DFT results

Crystal, Space group, System, Functional, Volume [Å³ per atom], observed
Hf2Nb7, C2/m, -, PBEsol, 18, -
CaLaPd6Au4, Immm, -, r²SCAN, 19, -
Hg4S2SeTe, C2/m, -, r²SCAN, 24, -
BaLaAuTe3, Cmcm, -, MACE-MPA-0 (machine-learned potential), 35, -
Sc2AlIn, Fm-3m, -, MS0, 21, -
MgIrGa, I4mm, +2% biaxial strain in the (001) plane, PET-OMat-S (machine-learned potential), 16, -
MgAlIn2, F222, -, HSE12, 22, -
magnesium pyrovanadate, C2/m, -, LDA, 12, Mg2V2O7 (P-1): volume = 12.13 Å³/atom (diffraction)
Ca4AuCu, I422, +2% biaxial strain in the (001) plane, SevenNet-0 (machine-learned potential), 30, -
Re4S4Te3Se, R3m, +1% biaxial strain in the (0001) plane, LDA, 20, -
Si7C, I-42m, at 7.5 GPa, PBEsol, 16, -
LiSrP, P4/nmm, -, SOGGA, 21, -
Cd5ZnS4Te2, Cm, -, PBEsol, 27, -
TaNbV4, F-43m, -, r²SCAN, 15, -
Sn2GeSiO8, C2/m, -, AM05, 10, -
Mg3PtPd2, P4/mmm, -, optB86b-vdW, 16, -